{"formula": "Sn4S2TeSe", "sg": "Pm", "case": "-2.4% biaxial strain in the (001) plane", "xc": "DFT (LDA)", "remark": "doubtful: the gap is so narrow that the bands may be inverted", "effective mass of electrons [m_e]": 0.30}
{"formula": "monoclinic scandium niobate (ScNbO4)", "sg": "P2_1", "case": "on the lattice of YNbO4", "xc": "DFT-PBEsol", "effective mass of electrons [m_e]": 2.09}
{"formula": "tetragonal CoFe2Ni", "sg": "P4mm", "xc": "PET-OMat-S (machine-learned potential)", "c11 [GPa]": 300.9, "c12 [GPa]": 68.64, "c13 [GPa]": 131.2, "c33 [GPa]": 253.8, "c44 [GPa]": 65.37}
{"formula": "orthorhombic N3TaVW", "sg": "Amm2", "case": "at 3 GPa", "xc": "DFT (LDA)", "D(E) averaged from about 0.2 eV below to about 0.2 eV above EF [states/eV per atom]": 0.403}
{"formula": "cubic iron germanium sulfide (Fe2GeS4)", "sg": "Fd-3m", "xc": "DFT-PBE", "D(E) averaged from about 0.4 eV below to about 0.4 eV above EF [states/eV per atom]": 0.506}
{"formula": "chromium sulfur bromide (CrSBr)", "case": "free-standing 2D crystal", "xc": "DFT-PBE", "ionization potential (IP) [eV]": 5.73}
{"formula": "cubic titanium(IV) sulfide", "sg": "Fd-3m", "expt.": "TiS2 (C2/m): volume 39.12 Å³/atom (diffraction)", "xc": "PBE+D3(BJ)", "volume per atom [Å³/atom]": 18.4}
{"formula": "orthorhombic Mo3Te8W", "sg": "Pmm2", "case": "-1.6% biaxial strain in the (010) plane", "xc": "rev-vdW-DF2", "hole effective mass (harmonic mean over directions) [m_e]": 0.673, "E_strained − E_unstrained [meV per atom]": 6.513, "⟨σ∥⟩ (tension positive) [GPa]": -2.567}
{"formula": "rhombohedral Al2O6RuSc", "sg": "R3", "xc": "SevenNet-0 (machine-learned potential)", "c44 [GPa]": 73.10, "Poisson's ratio νH in the Hill approximation": 0.323, "speed of sound (longitudinal, polycrystalline) [km s⁻¹]": 7.389, "S-wave velocity of the polycrystalline material [km s⁻¹]": 3.780, "θD from elastic constants [K]": 586.8}
{"formula": "Ga4P2AsSb", "sg": "P-42m", "xc": "PBE+D3(BJ)", "remark": "without LO-TO splitting", "ω_max(Γ) [1/cm]": 339}
{"formula": "ClFeI", "case": "free-standing 2D crystal", "xc": "DFT-PBE", "remark": "doubtful", "workfunction [eV]": 5.25}
{"formula": "hexagonal In2Pt3", "sg": "P6_3/mmc", "case": "-1.5% uniaxial strain along [0001]", "expt.": "unstrained In2Pt3 (hexagonal Pt3Tl2 type, P63/mmc): a = 5.576, c = 13.692 Å (300 K, x-ray powder diffraction)", "xc": "DFT-PBEsol", "lattice constant a [Å]": 5.598, "lattice parameter c [Å]": 13.52, "ρ_calc [g/cm³]": 14.75, "average nearest-neighbor distance [Å]": 2.731, "shortest center-to-vertex distance in the In coordination polyhedron [Å]": 2.713, "maximum first-shell bond length around indium [Å]": 2.881}